Computed values

## RhPt2Ga2 (space group P-3m1), (0001) surface, 10.4 Å film
r2SCAN+SOC results
E_surf: 1.4 J m-2

## triclinic Au₃GeSb (space group P-1)
PBEsol results
formation enthalpy: 0.0 eV per atom

## orthorhombic Cu₂SiSe₃(100) surface (space group Cmc2₁), 5.7 Å film
LDA results
theoretical Eg (direct): 1.600 eV

## cubic ScZrIrAg (space group F-43m), point defect V_Zr⁰, 32-atom cell
r2SCAN+SOC results
electronic DOS in a window of about ±0.4 eV centered on the Fermi energy: 0.669 states/eV per atom

## tetragonal HfTaSe (space group P4/nmm), two-dimensional crystal, 2 layers
HSE03 results
electronic DOS in a window of about ±0.2 eV centered on the Fermi energy: 0.501 states/eV per atom

## monoclinic Pt₄BiSb₃Se₄ (space group Cm)
PBEsol results
remark: doubtful: the average over energy may be far from the value at the Fermi level itself, and can even change the other way
electronic DOS in a window of about ±0.4 eV centered on the Fermi energy: 0.424 states/eV per atom

## BaCa3Pd (space group Pm-3m), Ni substituting for Pd, 1 in 8
HSE06 results
electronic DOS in a window of about ±0.4 eV centered on the Fermi energy: 0.748 states/eV per atom

## hexagonal CrRh₅(10-10) surface (space group P-62m), 16.0 Å film
r2SCAN+rVV10 results
E_vac − EF: 4.6 eV

## half-Heusler MgNiSb (space group F-43m), Ag substituting for Mg, 1 in 8
optPBE-vdW results
electronic DOS in a window of about ±0.4 eV centered on the Fermi energy: 0.518 states/eV per atom

## triclinic Y₃Au₇Ga₄ (space group P-1), point defect V_Au⁰ (next to 6 Au, 2 Ga and 4 Y), 28-atom cell, from the pure elements
MS0 results
remark: doubtful: it includes the strain energy of another functional's geometry
energy of formation: 1.4 eV

## orthorhombic CaAuBi (space group Cmc2₁), point defect Pb_Au, 1 in 8
r2SCAN results
electronic DOS in a window of about ±0.4 eV centered on the Fermi energy: 0.286 states/eV per atom

## cubic MoZn₆ (space group Fm-3m), point defect Au_Zn, 1 in 24
r2SCAN results
unit-cell parameter a: 7.655 Å
mean dopant–neighbour distance over the 10 closest atoms: 2.724 Å
ΔV_atom/V_atom: 0.873 %

## cubic Sc₂ZnO₄ (space group Fd-3m)
DSH results
theoretical width of the largest electronic gap close to EF: 6.300 eV
theoretical ε(lowest unoccupied) − ε(highest occupied): 6.300 eV

## AgZnGaTe3 (space group Cm)
PBEsol results
minimum optical phonon frequency ω_min at the Γ point (imaginary modes negative): 32.42 cm-1

## hexagonal Ti₃Mo₃Ge₂Si(10-10) surface (space group P-62m), 18.1 Å film
r2SCAN+SOC results
electronic DOS in a window of about ±0.2 eV centered on the Fermi energy: 0.705 states/eV per atom

## chalcopyrite silver indium selenide (space group I-42d)
PBEsol results
C44: 20.03 GPa
polycrystalline Poisson's ratio ν (Hill average): 0.378
vL (polycrystal): 3.558 km s⁻¹
transverse elastic wave velocity in the polycrystal: 1.576 km s⁻¹
Debye temperature from elastic constants: 175.8 K
lab value: longitudinal speed of sound = 3.3 km/s (by ultrasonic resonance interference, on a polycrystal), transverse speed of sound = 1.515 km/s (tetragonal chalcopyrite, ceramic, ultrasonic resonance interference), Debye temperature = 138 K (chalcopyrite, single crystal)

## MgCrF6 (space group P312)
PET-OMat-S (machine-learned potential) results
mean atomic volume: 12 Å^3/atom
lab value: MgCrF6 (R-3): volume = 12.29 Å³/atom (diffraction)

## Sn2SiGe (space group P63mc)
LDA results
remark: doubtful: it includes the strain energy of another functional's geometry
formation enthalpy: 0.1 eV per atom

## monoclinic Nb₂Mo₃Se₁₀ (space group Cm), two-dimensional crystal, 2 layers
BEEF-vdW results
E_vac − EF: 5.6 eV

## orthorhombic ordered CaPdAs₀.₇₅P₀.₂₅ (space group Fmm2)
r2SCAN results
ρ: 5.547 g/cm^3
mean nearest-neighbour distance: 2.640 Å
unit-cell parameter a: 8.255 Å
length of lattice vector b: 8.393 Å
lattice parameter c: 14.55 Å
As–neighbour distance averaged over the 3 closest atoms: 2.454 Å

## InGa4P4As (space group R3m)
PET-OMat-S+D3(BJ) (machine-learned potential) results
Voigt–Reuss–Hill shear modulus: 41.25 GPa
Hill-averaged Young's modulus: 104.4 GPa
C11: 136.2 GPa
C12: 46.74 GPa
C13: 37.96 GPa
C33: 151.3 GPa

## CoCrP2 (space group P21/m), (001) surface, 11.6 Å film
r2SCAN results
mean nearest-neighbour distance: 2.224 Å
separation of the film's two opposite outermost atomic planes: 10.72 Å
shortest interatomic distance: 2.147 Å

## TlCdFBr2 (space group P21/m)
r2SCAN+rVV10 results
conduction-band effective mass: 0.54 m₀

## tetragonal ordered Hf₀.₂₅Zr₀.₇₅N(110) surface (space group P4/mmm), 11.4 Å film
HSE06 results
E_vac − EF: 2.0 eV

## monoclinic ordered Sb₂Se₁.₅Te₁.₅ (space group Cm)
r2SCAN+D3(BJ) results
avg. interlayer spacing: 10.04 Å

## hexagonal SrPtSb (space group P-6m2), point defect Hᵢ⁰, 24-atom cell, from the pure elements
optPBE-vdW results
energy of formation: 0.2 eV

## trigonal HfCo₃Al₂ (space group P-3m1), point defect Ga_Co (next to 4 Al and 4 Hf), 1 in 18
r2SCAN results
remark: doubtful
substitution energy: 0.9 eV

## NaAsS2 (space group C2/c), (001) surface, 5.5 Å film
HSE12 results
theoretical band-gap energy: 2.3 eV
lab value: bulk NaAsS2 (P21/c): band gap = 2.23 eV

## monoclinic ordered Sn₀.₅Ge₀.₅Bi₂Se₄ (space group Cm)
LDA results
mean atomic volume: 26 Å^3/atom

## tetragonal Ir₂CuO₆ (space group P4₂/mnm), point defect F_O (site 1 of 2), 1 in 24
HSE06 results
remark: doubtful: the cells may differ in a second way, such as a distortion that only some of them made, so their differences needn't come from the stated change
electronic DOS in a window of about ±0.4 eV centered on the Fermi energy: 0.336 states/eV per atom

## tetragonal Rb₂NiCl₅ (space group I4mm)
HISS results
theoretical band-gap energy: 2.0 eV

## SrGeF, (11-20)-oriented film, about 8 Å thick (on the ordered crystal's own axes), with Sn for the outermost Ge
rMS-RPBEl results
ionization potential: 3.4 eV